{"compound": "Y10Mn13C18", "space_group": "I-43m", "method": "DFT (r2SCAN)", "volume per atom [A^3/atom]": 12.8}
{"compound": "N₂H₉InP₂O₈", "space_group": "Fdd2", "method": "DFT (r2SCAN)", "volume per atom [A^3/atom]": 8.9, "experimental value": "volume = 8.87 Å³/atom (295 K, diffraction)"}
{"compound": "Ba₅Si₈O₂₁", "space_group": "C2/c", "method": "DFT (r2SCAN)", "volume per atom [A^3/atom]": 15.7, "experimental value": "volume = 15.52 Å³/atom (diffraction)"}
{"compound": "Cu₂CsI₃", "space_group": "Cmcm", "method": "r2SCAN+rVV10", "volume per atom [A^3/atom]": 33.9, "experimental value": "volume = 35.30 Å³/atom (diffraction)"}
{"compound": "MoW₂Se₂S₄", "space_group": "P3m1", "method": "r2SCAN+rVV10", "volume per atom [A^3/atom]": 19.5}
{"compound": "GaMnBaF₇", "space_group": "C2/c", "method": "r2SCAN+U", "volume per atom [A^3/atom]": 13.3, "experimental value": "volume = 13.45 Å³/atom (293 K, diffraction)"}
{"compound": "Nb₁₄Ba₄O₂₃", "space_group": "Cmmm", "method": "DFT (r2SCAN)", "volume per atom [A^3/atom]": 13.2, "experimental value": "volume = 13.10 Å³/atom (diffraction)"}
{"compound": "KPrO2", "space_group": "R-3m", "method": "DFT (r2SCAN)", "volume per atom [A^3/atom]": 18.2, "experimental value": "volume = 17.83 Å³/atom (diffraction)"}
{"compound": "NaCa3RuO6", "space_group": "R-3c", "method": "DFT (r2SCAN)", "volume per atom [A^3/atom]": 12.4}
{"compound": "VSnO₄", "space_group": "I4₁md", "method": "r2SCAN+U", "volume per atom [A^3/atom]": 11.0}
{"compound": "NbLiO₂", "space_group": "R3m", "method": "DFT (r2SCAN)", "volume per atom [A^3/atom]": 9.6, "experimental value": "NbLiO2 (P63/mmc): volume = 9.66 Å³/atom (diffraction)"}
{"compound": "CaTl₂O₄", "space_group": "Cmcm", "method": "DFT (r2SCAN)", "volume per atom [A^3/atom]": 13.9, "experimental value": "volume = 13.72 Å³/atom (diffraction)"}
{"compound": "Cr₂MgSe₄", "space_group": "Fd3̄m", "method": "DFT (r2SCAN)", "volume per atom [A^3/atom]": 22.0}
{"compound": "1T-PtS₂", "space_group": "P3̄m1", "method": "r2SCAN+rVV10", "volume per atom [A^3/atom]": 18.7, "experimental value": "volume = 18.26 Å³/atom (diffraction)"}
{"compound": "Yb", "space_group": "Fm3̄m", "method": "DFT (r2SCAN)", "volume per atom [A^3/atom]": 35.1, "experimental value": "volume = 41.28 Å³/atom (diffraction)"}
{"compound": "Nb₃TeI₇", "space_group": "P3m1", "method": "r2SCAN+rVV10", "volume per atom [A^3/atom]": 32.2}
{"compound": "pyrochlore Tc₂Sm₂O₇", "method": "DFT (r2SCAN)", "volume per atom [A^3/atom]": 12.6}
{"compound": "Dy₅Sb₃", "space_group": "P6₃/mcm", "method": "r2SCAN+rVV10", "volume per atom [A^3/atom]": 26.8}
{"compound": "GaSr₆N₅", "space_group": "P6₃/mcm", "method": "DFT (r2SCAN)", "volume per atom [A^3/atom]": 20.9, "experimental value": "volume = 20.85 Å³/atom (173 K, diffraction)"}
{"compound": "ZrPbO₃", "space_group": "I4/mcm", "method": "DFT (r2SCAN)", "volume per atom [A^3/atom]": 14.1, "experimental value": "ZrPbO3 (Pbam): volume = 14.25 Å³/atom (300 K, diffraction)"}
{"compound": "Sr3Sc4O9", "space_group": "R3", "method": "DFT (r2SCAN)", "volume per atom [A^3/atom]": 13.7}
{"compound": "tetragonal PbTeO₃", "method": "DFT (r2SCAN)", "volume per atom [A^3/atom]": 17.3, "experimental value": "PbTeO3 (C2/c): volume = 17.46 Å³/atom (295 K, diffraction)"}
{"compound": "Ca₂SrF₆", "space_group": "I4/mmm", "method": "DFT (r2SCAN)", "volume per atom [A^3/atom]": 14.3}
{"compound": "MnS₂O₄As₂F₁₂", "space_group": "Fdd2", "method": "r2SCAN+U", "volume per atom [A^3/atom]": 14.7, "experimental value": "volume = 14.80 Å³/atom (diffraction)"}
{"compound": "BiTeSe", "space_group": "C2/m", "method": "r2SCAN+rVV10", "volume per atom [A^3/atom]": 31.1}
{"compound": "C₅H₈O₅", "space_group": "C2", "method": "r2SCAN+rVV10", "volume per atom [A^3/atom]": 8.7, "experimental value": "volume = 9.06 Å³/atom (173 K, diffraction)"}
{"compound": "TlLuTe2", "space_group": "R-3m", "method": "r2SCAN+rVV10", "volume per atom [A^3/atom]": 33.0}
{"compound": "VBaSi₂O₇", "space_group": "Cmcm", "method": "r2SCAN+U", "volume per atom [A^3/atom]": 13.2}
{"compound": "MoTl₂KF₆", "space_group": "Fm3̄m", "method": "r2SCAN+U", "volume per atom [A^3/atom]": 18.6, "experimental value": "volume = 18.09 Å³/atom (diffraction)"}
{"compound": "Li8NbO6", "space_group": "P-1", "method": "DFT (r2SCAN)", "volume per atom [A^3/atom]": 8.6}
{"compound": "Nb₂Mn₄O₉", "space_group": "P3̄c1", "method": "r2SCAN+U", "volume per atom [A^3/atom]": 11.7, "experimental value": "volume = 11.77 Å³/atom (diffraction)"}
{"compound": "Mn₂La₃Sb₃O₁₄", "space_group": "R3̄m", "method": "r2SCAN+U", "volume per atom [A^3/atom]": 13.4}